At the DFT-PBEsol level, Ga2Ti6C (Fm-3m) shows a calculated band gap of 0.0 eV. According to DFT (LDA), a neutral vacancy on the N sublattice (site 2 of 6) in ordered In0.125Ga0.25Al0.625N (Pmm2) (32-atom supercell) (remark: doubtful) has a calculated widest gap near the Fermi level of 1.630 eV. According to MGGAC, a (10-10)-oriented surface of Zn3ZrY2 (P-3m1) (4.2 Å thick film) has a density of states within about 0.2 eV of the Fermi level of 1.113 states/eV per atom. According to DFT-r2SCAN, Ni4Pt3Co (Cm) has a density of states within about 0.4 eV of the Fermi level of 0.966 states/eV per atom, a spin polarisation near the Fermi level of -68.91 % and a largest spin moment on one atom of 2.144 μB. According to SG4, a (100)-oriented surface of Sn2MgSb2 (Cmc21) (9.5 Å thick film) has a density of states within about 0.2 eV of the Fermi level of 0.283 states/eV per atom. At the HISS level, a (100)-oriented surface of Si (C2/m) (slab thickness 12.0 Å, H-passivated) shows an ionization potential of 5.3 eV. At the DFT-PBEsol level, CoAgF4 (Cmmm) (remark: not the ground state) shows a largest spin moment on one atom of 2.890 μB. At the DFT-r2SCAN level, a neutral As vacancy in InB3P2As2 (Amm2) (72-atom cell) shows a density of states within about 0.4 eV of the Fermi level of 0.121 states/eV per atom. At the DFT-r2SCAN level, a (010)-oriented surface of In4AuPdSr2 (Amm2) (9.1 Å thick film) shows a work function of 3.5 eV. At the DFT-r2SCAN level, AgNi6Ir (Fmmm) shows a volume of 12 Å³/atom. According to DFT-HSE06, Re substituting for Ni in NiO (R-3m) (1 in 14) (remark: doubtful: the moment doesn't fit the electron count, so bands are partly filled on this k-mesh) has a calculated widest gap near the Fermi level of 1.783 eV, a calculated gap between filled and empty levels of 0.000 eV, a net spin moment of the cell of 0.750 μB and a largest spin moment on one atom of 1.663 μB. Experimentally, undoped NiO (R-3m) has a band gap of 4.0 eV (powder, O K-edge x-ray emission and absorption). At the PBEsol+D3(BJ) level, ordered In0.5Al0.25Ga0.25S0.25Se0.75 (Pm) shows an electron effective mass of 0.17 m_e.